Calculated properties

1. Ni3Cu2Al5 (space group P4/mmm): DFT (PBE) elastic constant C33 163.6 GPa, elastic constant C44 111.2 GPa, Poisson's ratio (Hill average) 0.297, longitudinal speed of sound in a polycrystal 6.343 km/s, transverse speed of sound in a polycrystal 3.407 km/s, elastic Debye temperature 487.1 K
2. Ge2CO2 (space group #119): DFT-LDA (remark: doubtful: differences from other cells or methods may come from unequal k-meshes, smearings or other settings) electron effective mass 0.26 electron masses
3. SnSiO4 (space group C2221): DFT (PBE) lowest optical phonon at the zone centre (negative if imaginary) 58.19 cm⁻¹, mean electronic relative permittivity 2.718
4. α-germanium selenide, freestanding sheet, number of layers: 3: DFT-LDA ionization energy 4.8 eV; vs experiment: GeSe (orthorhombic (GeS-type, Pnma)): ionisation energy 5.47 eV (photoemission)
5. ordered Ta0.5Nb0.5AsO5 (space group #26): DFT (PBE) volume 16 Å³ per atom
6. SnPbGe2 (tin lead germanide) (space group #6): DFT-LDA volume 28 Å³ per atom
7. Li3GaAl2O6 (lithium gallium aluminum oxide) (space group #12): DFT (PBEsol) volume 8 Å³ per atom
8. hcp lead, (0001) face, film 11.7 angstroms in thickness: DFT (PBE) density of states within about 0.2 eV of the Fermi level 0.507 states/eV per atom
9. HAlS2, freestanding sheet: PET-OMat-S (machine-learned potential) mean in-plane Young's modulus of the sheet 74.17 N/m
10. ZrAsBr (space group #156), freestanding sheet, number of layers: 2: HSEsol calculated smallest direct gap 1.617 eV
11. HfTaPd2Si4 (space group Pm), Pt substituting for Pd (site 1 of 2), under -1% of biaxial strain in the (100) plane (on the ordered crystal's own axes), 25% Pt: DFT (PBE) lattice constant a 4.951 Å, lattice constant b 3.578 Å, lattice constant c 7.188 Å, mean distance from the doped site to its 6 nearest neighbours 2.605 Å, change in volume per atom 0.050 %
12. ordered InP0.4As0.4Sb0.2 (space group #119): MACE-MPA-0+D3(BJ) (machine-learned potential) shear modulus (Hill average) 21.35 GPa, Young's modulus (Hill average) 57.25 GPa, elastic constant C11 93.97 GPa, elastic constant C12 34.62 GPa, elastic constant C13 51.30 GPa, elastic constant C33 76.17 GPa